Calculated properties

When Ir2P (Fm-3m) is calculated with PBEsol, the electrical resistivity at 300 K is 4 μΩ·cm.
We ran r²SCAN on InPd3H (Pm-3m) and found that its electrical resistivity at 300 K is 14 μΩ·cm.
We ran PBEsol on CuLi2Si2 (I41/amd) and found that its electrical resistivity at 300 K is 11 μΩ·cm.
We ran r²SCAN on TlPt3As (P4mm) and found that its electrical resistivity at 300 K is 19 μΩ·cm.
When Au5Li (P-62m) is calculated with PBEsol, the electrical resistivity at 300 K is 5 μΩ·cm.
We ran PBEsol on HfTiIr6 (P4/mmm) and found that its electrical resistivity at 300 K is 12 μΩ·cm.
We ran r²SCAN on SnAlCu6 (Pmm2) and found that its electrical resistivity at 300 K is 6 μΩ·cm.
When AuZn5 (P-62m) is calculated with PBEsol, the electrical resistivity at 300 K is 6 μΩ·cm.
We ran r²SCAN on BaMg2 (P63/mmc) and found that its electrical resistivity at 300 K is 56 μΩ·cm.
We ran PBEsol on epsilon-zirconium(II) hydride and found that its electrical resistivity at 300 K is 13 μΩ·cm.
We ran r²SCAN on Cu4RbPoS2 (P4/mmm) and found that its electrical resistivity at 300 K is 56 μΩ·cm.
When InTi2H2 (I4/mmm) is calculated with r²SCAN, the electrical resistivity at 300 K is 26 μΩ·cm.
When niobium monophosphide (P-6m2) is calculated with r²SCAN, the electrical resistivity at 300 K is 23 μΩ·cm. When NbP (I41md) is measured, the resistivity is 73 μΩ cm (300 K).
We ran r²SCAN on Pd2Li3 (R-3m) and found that its electrical resistivity at 300 K is 3 μΩ·cm.
We ran PBEsol on RhLaSi (P213) and found that its electrical resistivity at 300 K is 87 μΩ·cm.
We ran PBEsol on Pd5AgP (P4/mmm) and found that its electrical resistivity at 300 K is 9 μΩ·cm.
When PtHg2 (P4/mmm) is calculated with PBEsol, the electrical resistivity at 300 K is 8 μΩ·cm.
When Pd3Ca2 (Immm) is calculated with r²SCAN, the electrical resistivity at 300 K is 11 μΩ·cm.
When MnP-type WP (Pnma) is calculated with PBEsol, the electrical resistivity at 300 K is 35 μΩ·cm. As measured, it has a resistivity of 40 μΩ cm (orthorhombic MnP-type (B31), single crystal, 295 K, four-probe resistivity).
When BiPd (P63/mmc) is calculated with r²SCAN, the electrical resistivity at 300 K is 11 μΩ·cm.
We ran PBEsol on nickel monosilicide (Pmmn) and found that its electrical resistivity at 300 K is 10 μΩ·cm. Measurements on NiSi (Pnma) find a resistivity of 10.5 μΩ cm (298 K).
We ran PBEsol on AlPtTh (P-62m) and found that its electrical resistivity at 300 K is 44 μΩ·cm.
We ran r²SCAN on Pt4RbGe3 (P4/mmm) and found that its electrical resistivity at 300 K is 30 μΩ·cm.
We ran PBEsol on NaMgIn2 (P4/nmm) and found that its electrical resistivity at 300 K is 11 μΩ·cm.